DFT results

According to DFT-PBE, trigonal WNiP8 (tungsten nickel phosphide) (P-31c) has a ΔH_f of -0.26 eV/atom.

At the DFT-PBEsol level, tetragonal intermetallic Co3Pt2Ni3 (P4mm) shows a unit-cell parameter a of 3.599 Å, a cell parameter along the c axis of 7.214 Å, a density of 13.20 g/cm3 and a nearest-neighbor distance averaged over all atoms of 2.533 Å.

According to DFT-PBEsol, TiNb2TaC4 (P2/m) (+3.6% uniaxial strain along [010]) has a theoretical band gap of 0.00 eV.

At the DFT-PBE level, monoclinic Zn2GaAl3O8 (zinc gallium aluminum oxide) (Cm) (+1.5% biaxial strain parallel to (001)) shows an average electron effective mass of 0.29 m0.

In experiments on As (R-3m), the Debye temperature is 275 K (calorimetric, fit at T near theta/2). At the DFT-r2SCAN level, As (Pm-3m) (remark: doubtful) shows a VRH Poisson's ratio of 0.278, a v_L (polycrystal) of 4.940 km/s, a v_t (polycrystal) of 2.739 km/s and a Debye characteristic temperature from elastic data of 335.5 K.

According to DFT-PBE, ZrRu2Nb2N5 (Imm2) (at 5 GPa) has a volume of 10.5 A^3/atom.

In experiments on SiC (α, wurtzite, P63mc), the electron mass is 0.6 m_e. According to DFT-PBE, SiC (P3m1) has an average electron effective mass of 0.36 m0.

At the DFT-PBE level, Ga5P4As (I-4m2) (on the lattice of In5P4As) shows a nearest-neighbor distance averaged over all atoms of 2.592 Å and an average distance from the Ga site to its 4 nearest neighbors of 2.599 Å.

According to DFT-r2SCAN, orthorhombic intermetallic TiTaNb2Ru4 (Amm2) (2 GPa) has a distance from Ta to its farthest first-shell neighbor of 3.292 Å and a volume change of -0.792 %.

According to DFT-PBEsol, monoclinic Ge3Si3N8 (Pm) has a volume of 11.6 A^3/atom.

Experimentally, unstrained GaAs (F-43m) has a band gap of 1.43 eV (bulk). According to PBE+D3(BJ), GaAs (gallium arsenide) (-1.5% biaxial strain parallel to (001)) has a theoretical band gap of 0.38 eV.

At the optB88-vdW level, wurtzite-derived ZnSiN2 (+1.5% axial strain in the [100] direction) shows a hole effective mass m_h* harmonically averaged over directions of 1.171 m0, an E(ε) − E(0) of 2.012 meV atom⁻¹ and a σ_uniaxial (tensile > 0) of 4.441 GPa.

At the DFT-PBE level, tetragonal intermetallic La7Co4Ni12 (I-42m) shows a ΔH_f of -0.25 eV/atom.

At the DFT-r2SCAN level, trigonal GaAlBN3 (P3m1) (3 GPa) shows a hole effective mass m_h* harmonically averaged over directions of 0.572 m0.

In experiments on HfTiO4 (orthorhombic alpha-PbO2 type, disordered, Pbcn), the formation enthalpy is -2034 kJ/mol (powder, 298 K, oxide-melt solution calorimetry with tabulated oxide enthalpies). According to DFT-PBEsol, monoclinic HfTiO4 (hafnium titanium oxide) (P21/m) has a ΔH_f of -3.37 eV/atom.

According to DFT-PBE, TaNbN2 (P-6m2) (P-6m2 order with 62% unlike pairs) has a ΔH_f of -1.17 eV/atom.

According to DFT-r2SCAN, monoclinic SnSSe (Cc) (-1.6% axial strain in the [010] direction) has an E(ε) − E(0) of 0.266 meV atom⁻¹ and a σ_uniaxial (tensile > 0) of -0.121 GPa.

According to DFT-PBE, Sr2Zr2Se3Te3 (Amm2) has a theoretical band gap of 0.00 eV.

According to DFT-PBE, rhombohedral TlNbCGe (R3m) has a density of states within about 0.2 eV of the Fermi energy of 0.410 states/eV per atom and an average Fermi velocity of 5.739 10⁵ m/s.

At the HSE06@PBE level, ReAg2Cl6 (R-3) shows a theoretical band gap of 2.29 eV.

At the DFT-r2SCAN level, LiAgCl2 (Pmn21) (remark: doubtful) shows a hole effective mass m_h* harmonically averaged over directions of 1.992 m0.

At the DFT-HSE06 level, tetragonal HfZr3O8 (hafnium zirconium oxide) (P-4m2) shows a theoretical smallest valence-to-conduction band gap at the same k-point of 5.819 eV.

At the PET-MAD-S 1.6 (machine-learned potential) level, trigonal HgGeBi2 (P3m1) shows a polycrystalline shear modulus in the Voigt-Reuss-Hill approximation of 7.81 GPa, an isotropic Young's modulus in the Voigt–Reuss–Hill (VRH) scheme of 21.96 GPa, a stiffness matrix element C11 of 53.44 GPa, a stiffness matrix element C12 of 40.99 GPa, a stiffness matrix element C13 of 26.53 GPa and a stiffness matrix element C33 of 56.40 GPa.

At the SevenNet-l3i5 (machine-learned potential) level, Ba2AgSb (Fm-3m) (-1.5% biaxial strain in the (001) plane) shows a volume of 36.6 A^3/atom.

At the DFT-PBEsol level, trigonal ZnS (zinc sulfide) (P3m1) (-1% biaxial strain parallel to (0001)) shows an out-of-plane strain ε_⊥ for the (0001) orientation of 0.663 %.

At the DFT-PBEsol level, rhombohedral SrMgOS (R3m) shows an average electron effective mass of 0.29 m0.

According to PET-MAD-S 1.6 (machine-learned potential), rhombohedral CsKClI (R3m) has a polycrystalline shear modulus in the Voigt-Reuss-Hill approximation of 6.82 GPa, an isotropic Young's modulus in the Voigt–Reuss–Hill (VRH) scheme of 17.49 GPa, a stiffness matrix element C11 of 20.74 GPa, a stiffness matrix element C12 of 7.52 GPa, a stiffness matrix element C13 of 10.93 GPa and a stiffness matrix element C33 of 21.38 GPa.

According to SevenNet-l3i5 (machine-learned potential), RuOS (Pmn21) has a ΔH_f of -0.35 eV/atom.

According to DFT-PBEsol, rhombohedral TaSiC2 (R3m) has a volume of 12.2 A^3/atom.

According to DFT-PBEsol, GaBi (P63/mmc) has a theoretical band gap of 0.00 eV.

According to MACE-MPA-0 (machine-learned potential), Mn2FeNi (P4/mmm) (-0.75% biaxial strain in the (100) plane) has a volume of 12.0 A^3/atom.

According to DFT-PBE, tetragonal BaSrTi2O6 (barium strontium titanium oxide) (I4mm) (remark: doubtful: the cell's symmetry or starting geometry may have kept it from a lower structure) has a cell parameter along the c axis of 8.199 Å, a density of 5.373 g/cm3, a nearest-neighbor distance averaged over all atoms of 2.076 Å, a minimum distance from Sr to its nearest neighbors of 2.701 Å and a distance from Sr to its farthest first-shell neighbor of 3.006 Å.